Formula & Symmetry & Case & Method & Remark & Result & observed \\
\hline
Ga$_{2}$Fe$_{3}$ & R-3m & (11-20) face, thickness t = 6.1 Å & vdW-DF-cx & - & net spin moment 1.4 μ_B/atom & - \\
Al$_{2}$BiLaO$_{6}$ & R3 & neutral lanthanum-on-aluminum antisite defect (site 2 of 2), 40-atom host supercell, chemical potentials taken from the elemental phases & r2SCAN & - & formation energy 4.7 eV & - \\
Nb$_{2}$Se & C2/m & (100) face, thickness t = 6.9 Å & r2SCAN+SOC & doubtful: it includes the strain energy of another functional's geometry & surface formation energy 1.0 J m⁻² & - \\
Fe3Ga & Cmcm & - & r2SCAN & - & mean density of states in a window of roughly ±0.4 eV centred on E$_{F}$ 0.553 states/eV per atom; near-E$_{F}$ spin polarization -41.09 %; largest local spin magnetic moment μ$_{spin}$ 2.477 μB & Fe3Ga (Fm-3m): ordered moment = 2.5 μB (for Fe) \\
Bi$_{2}$CuO$_{4}$ (bismuth cuprate) & I4/mmm & (100) face, thickness t = 7.8 Å & r2SCAN+SOC & - & mean density of states in a window of roughly ±0.2 eV centred on E$_{F}$ 0.347 states/eV per atom & - \\
Ti$_{5}$C$_{4}$N & R-3m & - & r2SCAN & - & mean density of states in a window of roughly ±0.4 eV centred on E$_{F}$ 0.208 states/eV per atom & - \\
V2Pd & P4/nmm & (100) surface, 4.4 Å film & r2SCAN+D3(BJ) & - & work function Φ 4.0 eV & - \\
BiInCuCo & Pmc2$_{1}$ & (010) face, thickness t = 5.5 Å & HSE06 & doubtful: it includes the strain energy of another functional's geometry & surface formation energy -0.3 J m⁻² & - \\
AlGa$_{5}$As$_{5}$Sb & Pm & neutral fluorine in an interstitial position, 24-atom host supercell, chemical potentials taken from the elemental phases & PET-MAD-S 1.6 (machine-learned potential) & - & formation energy -2.6 eV & - \\
Ga$_{4}$InAs$_{4}$Sb & Cm & (010) face, thickness t = 6.2 Å & HSE06 & - & surface formation energy 0.6 J m⁻² & - \\
InIr$_{4}$Y$_{5}$ & P4/mmm & neutral iridium vacancy defect (13-fold site), 40-atom host supercell, chemical potentials taken from the elemental phases & r2SCAN+SOC & doubtful: it includes the strain energy of another functional's geometry & formation energy 1.5 eV & - \\
AlMoTaTi & P4mm & niobium at the tantalum position, 1 out of 8 & r2SCAN+SOC & doubtful: it includes the strain energy of another functional's geometry & substitution energy 0.0 eV & - \\
In$_{5}$Se$_{6}$ & C2/m & - & HSE06 & - & mean density of states in a window of roughly ±0.4 eV centred on E$_{F}$ 0.189 states/eV per atom & - \\
InAl6Sb7 & R3m & Ga substituting for In, 1 in 4 & r2SCAN & - & substitution energy -0.1 eV & - \\
AlAg$_{2}$ & C2/c & (110) face, thickness t = 8.2 Å & HSE06 & - & calculated energy gap 0.0 eV & - \\
Ti4InSbN2 & P-6m2 & (11-20) surface, 4.7 Å film & HSE06 & - & calculated energy gap 0.0 eV & - \\
ZrMnGe & - & (001) film, about 14 Å thick (on the ordered crystal's own axes) & r2SCAN & - & net spin moment 0.8 μ_B/atom & - \\
RhIr$_{3}$Mo$_{8}$Nb$_{4}$ & Cm & - & PET-MAD-S 1.6 (machine-learned potential) & - & polycrystalline shear modulus in the Voigt-Reuss-Hill approximation 82.41 GPa; Young's modulus (Voigt–Reuss–Hill average) 216.8 GPa; Γ-point frequency of the computational cell's topmost phonon branch 248.1 cm⁻¹; ΔH$_{mix}$ relative to NbMo$_{2}$Ir (Ama2) and NbMo$_{2}$Rh (Ama2) -0.954 meV atom⁻¹; ν$_{VRH}$ 0.315; polycrystalline longitudinal sound velocity 5.067 km/s & - \\
KNaLaNbO5 & P4/nmm & (100) surface, 8.6 Å film & HSE12s & - & calculated smallest direct gap 4.303 eV & - \\
Ti2AlC & R3m & (11-20) surface, 7.6 Å film & HSE06 & - & calculated energy gap 0.0 eV & bulk Ti2AlC (MAX phase): band gap = 0 eV (metallic, no gap) \\
AlFe$_{8}$ & I4/mmm & neutral oxygen in an interstitial position, Al-rich environment, 27 atoms per supercell & LDA & doubtful: it includes the strain energy of another functional's geometry & formation energy -2.5 eV & - \\
MgV$_{2}$O$_{6}$ (magnesium metavanadate) & C2/m & selenium at the vanadium position, 1 out of 6 & PBEsol & - & cell parameter a 9.796 Å; b lattice parameter 3.468 Å; cell parameter along the c axis 7.048 Å; mean distance between the dopant and its 5 nearest neighbours 1.880 Å; lattice volume change on a per-atom basis 0.112 % & - \\
TaZrSeTe$_{3}$ & P3m1 & neutral tellurium-on-selenium antisite defect, periodic cell with 24 atoms & rVV10 & - & mean density of states in a window of roughly ±0.4 eV centred on E$_{F}$ 0.473 states/eV per atom & - \\
InCuAgSc & F-43m & (110) face, thickness t = 11.5 Å & r2SCAN & - & surface formation energy 1.3 J m⁻² & - \\